| Compound | Symmetry | System | Functional | V/N [Å³/atom] | experiment |
|---|---|---|---|---|---|
| hexagonal WReS2Se2 | No. 187 | - | rev-vdW-DF2 | 18.8 | - |
| tetragonal γ-LiAlO2 | - | - | rigid-ion Morse (force field) | 10.0 | volume = 10.43 Å³/atom (345 K, diffraction) |
| tetragonal ordered PbS0.5Se0.5 | No. 129 | - | PBEsol | 27.1 | - |
| trigonal ScLuAl2O6 | No. 164 | - | PET-OMat-S+D3(BJ) (machine-learned potential) | 10.8 | - |
| Li3N | P6/mmm | - | PET-MAD-S 1.6 (machine-learned potential) | 10.9 | volume = 11.36 Å³/atom (diffraction) |
| trigonal Fe2Ni | No. 164 | - | PBE | 11.6 | - |
| orthorhombic GeSb2SeTe3 | No. 44 | at 1 gigapascals | r²SCAN | 30.8 | - |
| trigonal Sn2PtS6 | No. 164 | - | PBE+D3(BJ) | 20.8 | - |